CsV2O5 (P21/c): calculated and measured properties

Volume
- calculated, r2SCAN+U: 17.26 Å³/atom
- experiment: 16.89 Å³/atom (diffraction)

Density
- calculated, r2SCAN+U: 3.79 g/cm³
- experiment: 3.87 g/cm³ (monoclinic)